Simulation summary

monoclinic TaW2Mo [Pm, no. 6]; optB86b-vdW; average volume per atom: 16 Å3/atom
L12 Ni3Sn [Pm-3m]; r²SCAN+rVV10; average volume per atom: 12 Å3/atom; vs experiment: volume 13.03 Å³/atom (diffraction)
tetragonal Ca3Cd2Al [P4/mmm, no. 123]; r²SCAN+SOC; average volume per atom: 27 Å3/atom
NaS [P-1]; DFT-HSE06; average volume per atom: 25 Å3/atom; vs experiment: NaS (R-3m): volume 26.23 Å³/atom (diffraction)
cubic RhAl3 [Pm-3n, no. 223]; DFT-r2SCAN; average volume per atom: 14 Å3/atom
cubic Ca2HgPb [Fm-3m, no. 225]; MACE-MPA-0 (machine-learned potential); average volume per atom: 29 Å3/atom
HgZnCd2SSe3 [Cm]; DFT-PBEsol; average volume per atom: 26 Å3/atom
hexagonal-diamond germanium [P63/mmc, no. 194]; rSCAN; average volume per atom: 23 Å3/atom; vs experiment: Ge (Fd-3m): volume 22.64 Å³/atom (298 K, diffraction)
WMo [Cmme]; MACE-MPA-0 (machine-learned potential); average volume per atom: 16 Å3/atom
tetragonal MgSc2SnN4 [I-42m, no. 121]; PET-OMat-S+D3(BJ) (machine-learned potential); average volume per atom: 14 Å3/atom
double perovskite strontium aluminum niobate, (110) in-plane biaxial strain of -0.5%; MACE-MPA-0 (machine-learned potential); average volume per atom: 12 Å3/atom
trigonal SnSc4Se7 [P-3m1, no. 164]; DFT (LDA); average volume per atom: 23 Å3/atom
orthorhombic GaAlAsSb [Pmm2, no. 25], (001) in-plane biaxial strain of -0.8%; rSCAN; average volume per atom: 26 Å3/atom
rhombohedral Sc2SiSe [R-3m, no. 166]; r²SCAN-L; average volume per atom: 21 Å3/atom
PbB2SiO6 [R-3]; DFT-HSE06; average volume per atom: 10 Å3/atom
zinc-blende CdTe [F-43m]; DFT-r2SCAN; average volume per atom: 35 Å3/atom; vs experiment: volume 34.01 Å³/atom (diffraction)
L12 VIr3; DFT-PBEsol; average volume per atom: 14 Å3/atom; vs experiment: volume 13.83 Å³/atom (diffraction)
delafossite AgInO2 [R-3m], -1.2% uniaxial strain along [1-100]; optB86b-vdW; average volume per atom: 15 Å3/atom; vs experiment: unstrained AgInO2 (R-3m): volume 14.63 Å³/atom (diffraction)
InAl2GaP2Sb2 [Pm]; r²SCAN+D3(BJ)+SOC; average volume per atom: 25 Å3/atom
cubic MgZnNa2F6 [Fm-3m, no. 225]; DFT-PBEsol; average volume per atom: 12 Å3/atom
monoclinic BaSrScSbO6 [Cm, no. 8]; PBE0-1/3; average volume per atom: 13 Å3/atom
TiAu2Ga [Fm-3m]; PET-OMAD-S (machine-learned potential); average volume per atom: 16 Å3/atom
tetragonal Cu2HgPbS4 [I-42m, no. 121], at a pressure of 2 GPa; SevenNet-0 (machine-learned potential); average volume per atom: 22 Å3/atom
trigonal GeSi2 [P-3m1, no. 164]; GFN1-xTB (tight binding); average volume per atom: 23 Å3/atom
tetragonal Sc2RuPt [P4/mmm, no. 123]; DFT-PBEsol; average volume per atom: 16 Å3/atom
monoclinic Ga4SnO8 [C2/m, no. 12]; DFT-r2SCAN; average volume per atom: 12 Å3/atom
trigonal Sn3Ge4C [P3m1, no. 156], at a pressure of 1.5 GPa; DFT-HSE06; average volume per atom: 23 Å3/atom
A15 tungsten, (001) in-plane biaxial strain of +0.75%; mBEEF; average volume per atom: 16 Å3/atom; vs experiment: unstrained W (Pm-3n): volume 16.42 Å³/atom (diffraction)
orthorhombic Ca3GeO [Imma, no. 74]; DFT-r2SCAN; average volume per atom: 21 Å3/atom; vs experiment: Ca3GeO (Pm-3m): volume 21.14 Å³/atom (diffraction)
rhombohedral UCdNAs [R-3m, no. 166]; DFT-PBEsol; average volume per atom: 19 Å3/atom
Ge2BiSbTe5 [Cm]; DFT-PBEsol; average volume per atom: 31 Å3/atom
hexagonal LaPtP [P-6m2, no. 187]; DFT-r2SCAN; average volume per atom: 21 Å3/atom